intermetallic MnFe₅In₄ (space group P4/mmm) | PBEsol+DMFT | long-time d-shell moment in the paramagnet (maximum over sites): 2.558 Bohr magnetons | maximum instantaneous local moment of a d shell: 2.996 Bohr magnetons
anatase TiO2 (space group I41/amd), +1% biaxial strain in the (001) plane | B3LYP | computed minimum direct energy gap: 4.268 eV [experimental value: unstrained TiO2 (anatase, I41/amd): smallest direct gap = 3.98 eV (experiment quoted from earlier work)]
intermetallic Pt₈Sn (space group I4/mmm), +0.8% biaxial strain in the (110) plane | DFT (r2SCAN) | mean density of states in a window of roughly ±0.2 eV centred on EF: 0.968 states/eV per atom | E_strain: 1.296 meV/atom | mean in-plane normal stress in the tension-positive convention: 1.587 GPa
copper cobalt gallium selenide Cu₂CoGaSe₄ (space group I4̄2m) | MACE-MPA-0 (machine-learned potential) | formation energy from the elements: -0.31 eV/atom
beta-acetonitrile (C₂H₃N) (space group Cmc2₁), +4.5% uniaxial strain along [010], other dimensions held | GLLB-SC | computed Eg: 9.95 eV
Mg₂SeS (space group Pmc2₁) | DFT (r2SCAN) | hole effective mass mh* harmonically averaged over directions: 1.034 m₀ | optical transition energy (median): 7.234 eV
In₂Ga₂Te₃Se₃ (space group Cm) | DFT (r2SCAN) | CBM effective mass: 0.13 m₀
yttrium iron germanide YFe₂Ge₂ (space group I4/mmm) | vdW-DF-cx (remark: doubtful: it relaxed to a cell whose proportions differ from the given one's by over 8%) | formation energy from the elements: -0.53 eV/atom
yttrium tin silicide Y₂Sn₃Si₂ (space group C2/m) | DFT-PBEsol | frequency of the lowest Γ-point optical mode (negative values denote imaginary frequencies): 55.74 cm^-1
intermetallic V₃Co₂ (space group C2/c), on the lattice of Mn3Co2 | DFT (r2SCAN) | average nearest-neighbor distance: 2.315 Å | average V-site bond length (12 nearest neighbors): 2.447 Å
A15 Zr3Au (space group Pm-3n) | DFT (r2SCAN) | average volume per atom: 20.9 Å3/atom [experimental value: volume = 20.64 Å³/atom (diffraction)]
C5FeO5 (space group C2/c), at 6 GPa | M06-SX | computed Eg: 5.04 eV
H₈Mn₃P₂O₁₂ (space group P2₁/c) | DFT-PBEsol (remark: not the ground state; without LO-TO splitting) | highest optical phonon frequency at Γ: 3046 cm^-1
HfFeBC (space group P4/nmm), +4.5% biaxial strain in the (001) plane | PET-OMat-S (machine-learned potential) (remark: not the ground state) | average volume per atom: 11.3 Å3/atom
Pb₃Te₂Br₂ (space group C2/m) | DFT (r2SCAN) | average volume per atom: 38.3 Å3/atom
CsGaTe2 (space group Ama2) | r²SCANh | computed minimum direct energy gap: 2.379 eV
intermetallic Ni₃AgSn₂Bi (space group Cm) | DFT (r2SCAN) | cell parameter a: 12.29 Å | lattice constant b: 4.194 Å | c: 5.075 Å | calculated density: 9.678 g/cc | average nearest-neighbor distance: 2.582 Å | β (conventional cell): 106.5 deg
VSn2O6 (space group P42/mnm) | hybrid DFT (HSE06) (remark: not the ground state) | largest single-site spin moment (m_max): 1.003 Bohr magnetons | optical transition energy (median): 9.245 eV
lithium lead niobium oxide Li₂PbNb₂O₇ (space group I4/mmm) | DFT (r2SCAN) | hole effective mass mh* harmonically averaged over directions: 1.005 m₀
Pd2Ga (space group C2/m) | BEEF-vdW | mean density of states in a window of roughly ±0.2 eV centred on EF: 0.318 states/eV per atom
In₅Br₄I (space group C2/m), +2.4% shear strain between [001] and [010] | DFT (r2SCAN) (remark: doubtful) | CBM effective mass: 0.28 m₀
VMnFeGa (space group P42/mmc) | DFT-PBEsol | net spin moment: 0.23 Bohr magnetons per atom [experimental value: VMnFeGa (alloy, disordered L2_1-type Heusler, Fe/Mn mixed 50:50, Fm-3m): saturation moment per atom = 0.23 μB (5 K, isothermal magnetization)]
double perovskite LiLa₂TaO₆, at 12 GPa | DFT-PBEsol | computed minimum direct energy gap: 3.845 eV
GaAl4PSb4 (space group R3m) | sX-LDA | computed Eg: 0.37 eV